Calculated properties

| Compound | Symmetry | Case | Method | Remark | Result | lab value |
|---|---|---|---|---|---|---|
| Ti3Sn7O20 | Cmmm | - | HSE | - | calculated minimum direct energy gap 3.70 eV | - |
| Y2CdGe2 | P4/mbm | - | r²SCAN | - | calculated band-gap energy 0.00 eV | - |
| Ta3SI4Cl3 | P3m1 | - | HSE06+D3 | - | total magnetic moment per atom 0.00 μB/atom | - |
| Ti2Sn3O10 | Cmm2 | Bi on Sn's site | r2SCAN, against HSE06's band edges | - | donor ionization energy 1.74 eV; defect acceptor level above the valence band edge 1.86 eV; deepest defect level measured from the nearest band edge 1.74 eV | - |
| SrGaAlTe4 | P4/nbm | - | the study of doping limits (r2SCAN+rVV10, against HSE06's band edges) | - | n-type doping limit below the conduction band minimum -0.16 eV; p-type Fermi level limit above Ev 0.22 eV | - |
| LaCuSbO | P4/nmm | - | r²SCAN | - | bulk modulus B 70 GPa | - |
| V2As4O15 | P21 | - | an optimally tuned hybrid (PBE-based) | - | tuned short-range exact-exchange mixing parameter 31.0 %; spread of the Wannier function used for tuning 0.96 Å² | - |
| RbDy2Ag3Te5 | Cmcm | - | r²SCAN | - | cell volume per atom 30.9 Å^3/atom | volume = 30.39 Å³/atom (293 K, diffraction) |
| rock-salt SrTe | Fm-3m | neutral vacant Sr site (Va_Sr), Sr-rich | r²SCAN | - | defect formation enthalpy ΔHf 6.47 eV | - |
| ZrGe4O10 (100) | P-1 | - | r²SCAN | - | γ_surf 1.17 J m⁻² | - |
| HfZr2N | Cmc21 | - | r²SCAN | - | cell volume per atom 17.9 Å^3/atom | - |
| La12VSb3O28 | C2/m | no spin | r2SCANh | - | volumetric mass density 6.49 g/cm³ | - |
| ZrMn6Ge6 (10-11) | P6/mmm | - | RPBE | - | WF 4.35 eV | - |
| ScHf5N5 (101) | C2/m | - | DFT-LDA | - | WF 2.95 eV | - |
| PbMg7Zn16S24 | Pm | - | DD-RSH-CAM with spin-orbit coupling | - | calculated band-gap energy 3.39 eV | - |
| Sc15W16SbN48 | P1 | NSP calculation | r2SCANh | - | volumetric mass density 7.88 g/cm³ | - |
| spinel AgIn5S8 (311) | - | - | r²SCAN | - | γ_surf 0.45 J m⁻² | - |
| CaWO4 | I41/a | - | QSGW with the vertex | - | bandgap Eg (QSGW + vertex) 7.43 eV; minimum direct band gap from QSGW with vertex corrections 7.43 eV | - |
| Na2HgSiTe4 | I-4 | - | HSE | - | calculated minimum direct energy gap 2.14 eV; calculated electronic band gap Eg with SOC included 1.95 eV | - |
| Sc2(CN2)3 | R-3c | - | the study of doping limits (r2SCAN+rVV10, against HSE06's band edges) | - | n-type doping limit below the conduction band minimum 0.69 eV; p-type Fermi level limit above Ev 1.82 eV; higher of the two doping limits, each measured into the gap from its band edge 1.82 eV | - |
| CdSnN2 | Pmc21 | - | r²SCAN | - | total magnetic moment per atom 0.00 μB/atom | - |
| MgCd16Be7O24 | Pm | - | r2SCANh | - | cell volume per atom 12.3 Å^3/atom | - |
| Tb3Mn2C6 | P63/m | - | r²SCAN | - | enthalpy of formation -0.37 eV/atom | - |
| Zn4TeSe2S | I-42m | (102) surface | r²SCAN | - | E_vac − E_VBM 5.86 eV | - |
| CdAs2 | P21/c | - | r2SCAN+rVV10 | - | enthalpy of formation -0.11 eV/atom | CdAs2 (I4122): formation enthalpy = -4.2 kcal/mol, or -0.0607 eV/atom (298 K) |
| Sr2AlNbO6 | Fm-3m | - | HSE | - | total magnetic moment per atom 0.00 μB/atom | - |
| Ge3Te4 | R-3m | - | r2SCAN+D4 | - | area-normalized exfoliation energy 18.8 meV/Å^2; exfoliation energy E_exf (dispersion term omitted) 7.27 meV/Å^2 | - |
| Zr8C4N3 | C2/m | - | r²SCAN | - | H adsorption energy (r2SCAN) -0.886 eV | - |
| Ba2CaPd3O6 | Fmmm | - | r²SCAN | - | volumetric mass density 6.42 g/cm³; ΔE vs. competing phases -11 meV/atom; cohesive energy Ec 4.84 eV/atom | - |
| scheelite-type HfGeO4 | - | - | HSE | - | calculated minimum direct energy gap 6.36 eV; calculated electronic band gap Eg with SOC included 6.20 eV | - |
| TiTaOs2 (110) | Fm-3m | - | r²SCAN | on (110), O next to Ta, H to Os and Ti | E_ads(dissociated H2O, adjacent fragments, r2SCAN) -2.26 eV | - |
| HgGeTe | P3m1 | neutral vacant Hg site (Va_Hg), Hg-rich | r2SCAN+rVV10 | - | defect formation enthalpy ΔHf 0.29 eV | - |